Simulation summary

| Crystal | Symmetry | Case | Method | Result | expt. |
|---|---|---|---|---|---|
| B9C2N9 | Pm | - | r2SCAN+rVV10 | mean atomic volume 8.8 Å^3/atom | - |
| MgBeGaF7 | P2_13 | - | HSE06 | calculated energy gap 8.87 eV | - |
| MgBeSi2C3 | P6_3/mmc | - | GW (G0W0@r2SCAN) | calculated energy gap 2.70 eV | - |
| CdIn10SnTe12Se6 | P1 | - | r2SCAN+rVV10 | ΔEf -0.46 eV per atom | - |
| CsGaTe2 | C2/c | - | r2SCAN | density 4.52 g/cm3; formation energy with respect to competing phases 23 meV per atom; cohesive energy of the solid 2.90 eV per atom | - |
| Ni2Pt9CuZn3Al(011) surface | Pmmm | - | r2SCAN | surface formation energy 1.60 J/m2 | - |
| Ni2Pd4Pt3 | I4mm | - | r2SCAN | E-modulus 216 GPa | - |
| KBeAs | P4/nmm | - | r2SCAN+rVV10 | mean atomic volume 20.8 Å^3/atom | - |
| CsAgZrSe2S | Cmcm | - | r2SCAN | density 5.28 g/cm3; formation energy with respect to competing phases 46 meV per atom; cohesive energy of the solid 4.16 eV per atom | - |
| Ti2Ni4Pd5Zn(100) surface | P4/mmm | - | r2SCAN | surface formation energy 2.06 J/m2 | - |
| CuZr2N2S2 | R3m | - | r2SCAN | total magnetic moment per atom 0.00 Bohr magnetons per atom | - |
| t-LaVO4 | - | - | HSE06 | calculated energy gap 4.68 eV | LaVO4 (monoclinic monazite, P21/c): band gap 3.5 eV (powder) |
| SnNb8O21 | P2/c | - | HSE06 | calculated energy gap 2.49 eV | - |
| TiO2 | I4/mmm | (110) surface, on: cation | r2SCAN+U | energy change upon H2O adsorption on a metal or metalloid ion -0.59 eV; energy change upon NH3 adsorption on a metal or metalloid ion -0.75 eV; adsorption energy difference (H2O minus NH3) at a metal or metalloid cation site 0.15 eV | - |
| RbTaSe2 | P6_3/mmc | - | r2SCAN+rVV10 | calculated lowest direct bandgap 1.24 eV | - |
| Ca2YB2N4Cl | P-3m1 | - | an estimate of Ce³⁺'s light (PBEsol ΔSCF and a learned potential's force constants, scaled to measurement) | estimated Eem (Ce³⁺, 5d→4f) 2.46 eV | - |
| CdZn3Se4 | P-43m | - | r2SCAN+rVV10 | ΔEf -0.79 eV per atom | - |
| ZnZrO3 | R-3 | (0001) surface | the study of adsorption in HSE06 (starting from r2SCAN's structures) | ΔE_F* (HSE06) 2.48 eV | - |
| CaGeO3 perovskite | Pnma | - | PBEsol | ΔEf -2.35 eV per atom | CaGeO3 (triclinic, P-1): formation enthalpy -1285.3 kJ/mol, or -2.6642 eV/atom (298 K) |
| La6Cu5Sb8 | P222_1 | - | r2SCAN | mean atomic volume 25.3 Å^3/atom | - |
| Ca5Y4Ge10 | Cmmm | - | PBEsol | ΔEf -0.78 eV per atom | - |
| NiAu3Al8 | Pm-3m | - | r2SCAN | mean atomic volume 17.3 Å^3/atom | - |
| Hg4ZnTe5 | R3m | - | r2SCAN+rVV10 | mean atomic volume 33.4 Å^3/atom | - |
| MgRe2Al | P4mm | - | r2SCAN | compression modulus 161 GPa | - |